AlLa2O6Sc (R-3, No. 148); MACE-MPA-0 (machine-learned potential); shear modulus (Hill average): 69.48 GPa; Young's modulus (Hill average): 183.9 GPa; elastic constant C11: 295.8 GPa; elastic constant C12: 140.4 GPa; elastic constant C13: 100.2 GPa; elastic constant C33: 292.7 GPa
fluorite-type O2Si (Fm-3m, No. 225); GGA-PBEsol (remark: without LO-TO splitting); highest zone-center phonon frequency: 611 cm-1; vs observed: O2Si (P42/mnm): highest zone-centre phonon 966.2 cm⁻¹ (Raman)
AlInN6Sc3Y (Pmm2, No. 25), uniaxial strain ∥ [100]: -0.8%; GGA-PBEsol; mean electron effective mass: 0.35 m_e
Ge2HfO8Sn (Cmm2, No. 35), under biaxial strain of +2.25% in the (001) plane; MACE-MPA-0+D3(BJ) (machine-learned potential); volume: 11.3 Å³/atom